{"formula": "ordered Zr₀.₅Ti₀.₅Te₂", "sg": "P2/m, no. 10", "xc": "HSE06+D3(BJ)", "remark": "without LO-TO splitting", "highest-frequency Γ mode without LO–TO splitting [1/cm]": 285}
{"formula": "Sc2Ru3Sn", "sg": "Cmmm", "xc": "PBEsol", "polycrystalline longitudinal elastic wave velocity vl [km/s]": 5.600, "shear sound speed (polycrystalline) [km/s]": 2.961, "ΘD (elastic) [K]": 391.6}
{"formula": "LaAgPdIn", "sg": "R3m, no. 160", "xc": "r²SCAN", "formation enthalpy [eV/atom]": -0.60}
{"formula": "orthorhombic LaLuO₃", "case": "+2% uniaxial deformation along [100]", "xc": "r²SCAN", "first-shell O bond distance (max.) [angstrom]": 2.545, "average strain perpendicular to the loading direction [%]": -0.620}
{"formula": "Pb4SnSe2Te3", "sg": "R3m", "case": "-1.5% biaxial strain in the (0001) plane", "xc": "GFN1-xTB (tight binding)", "lowest optical phonon frequency at Γ (imaginary shown as negative) [1/cm]": 33.82}
{"formula": "Nb4CN3", "sg": "Fmm2", "xc": "r²SCAN+SOC", "mean atomic volume [A^3/atom]": 11.0}
{"formula": "PdAuZn", "sg": "I4mm, no. 107", "xc": "HSE12s", "remark": "doubtful: it relaxed to a cell whose proportions differ from the given one's by over 8%; without LO-TO splitting", "highest-frequency Γ mode without LO–TO splitting [1/cm]": 181}
{"formula": "BiInSb₂Te₆", "sg": "R3m, no. 160", "xc": "LDA", "calculated band gap Eg [eV]": 0.00}
{"formula": "Ir₂FeNi", "sg": "I4̄m2, no. 119", "xc": "PET-OMat-S (machine-learned potential)", "elastic stiffness constant C44 [GPa]": 144.7, "Hill-averaged Poisson ratio": 0.245, "polycrystalline longitudinal elastic wave velocity vl [km/s]": 4.605, "shear sound speed (polycrystalline) [km/s]": 2.676, "ΘD (elastic) [K]": 376.3}
{"formula": "Hf₃PbO₈", "sg": "Immm, no. 71", "case": "(001)-plane biaxial strain: -3%, cell clamped out of plane", "xc": "GLLB-SC", "calculated band gap Eg [eV]": 4.15}
{"formula": "RuB₂", "sg": "Pmmn, no. 59", "case": "-0.5% isotropic strain within the (100) plane", "xc": "HISS", "density of states within about 0.2 eV of the Fermi energy [states/eV per atom]": 0.103, "total energy per atom referenced to zero strain [meV atom⁻¹]": 0.986, "average in-plane stress (tensile positive) [GPa]": -3.627}
{"formula": "CuPtF₆", "sg": "R3̄, no. 148", "case": "+1% uniaxial deformation along [0001]", "xc": "r²SCAN", "mean atomic volume [A^3/atom]": 12.1, "measured": "unstrained CuPtF6 (P-1): volume 12.28 Å³/atom (diffraction)"}
{"formula": "Ba₂Ag", "sg": "I4/mmm, no. 139", "xc": "r²SCAN", "mean atomic volume [A^3/atom]": 43.7}
{"formula": "Cs2Pb2O3", "sg": "I213", "xc": "r²SCAN", "highest zone-center phonon frequency of the computed cell [1/cm]": 588.9}
{"formula": "Ti₃ZnB₄", "sg": "Pmmm, no. 47", "xc": "r²SCAN", "total EPC strength λ": 0.154, "electron mean free path at 300 K [nm]": 17.03}
{"formula": "Ge₃C", "sg": "P3m1, no. 156", "xc": "PBEsol", "shear sound speed (polycrystalline) [km/s]": 2.904, "ΘD (elastic) [K]": 375.1}
{"formula": "YRhAgZn", "sg": "F4̄3m, no. 216", "xc": "SevenNet-0 (machine-learned potential)", "formation enthalpy [eV/atom]": -0.44}
{"formula": "Sn₃O₄", "sg": "P2₁/c, no. 14", "case": "+2% axial strain along [001] at fixed cross-section", "xc": "rVV10", "lowest optical phonon frequency at Γ (imaginary shown as negative) [1/cm]": 69.47}
{"formula": "zinc-blende GaSb", "sg": "F-43m", "case": "+2.25% shear strain between [110] and [001]", "xc": "PBEsol", "lowest optical phonon frequency at Γ (imaginary shown as negative) [1/cm]": 217.7}
{"formula": "Au2Mg3", "sg": "R-3m", "case": "on the lattice of Au2Ag3", "xc": "PBEsol", "lowest optical phonon frequency at Γ (imaginary shown as negative) [1/cm]": 30.21}
{"formula": "Ba₂ZnAsSb", "sg": "P2₁/m, no. 11", "xc": "DD-PBE0", "calculated band gap Eg [eV]": 0.91}
{"formula": "ZrMoSiGe", "sg": "Pmm2, no. 25", "xc": "HSE06", "calculated band gap Eg [eV]": 0.00}
{"formula": "VTiSn2C4", "sg": "P3m1", "xc": "r²SCAN", "remark": "without LO-TO splitting", "highest-frequency Γ mode without LO–TO splitting [1/cm]": 703}
{"formula": "SrSnP₂O₈", "sg": "C2/m, no. 12", "xc": "PBEsol", "formation enthalpy [eV/atom]": -2.43}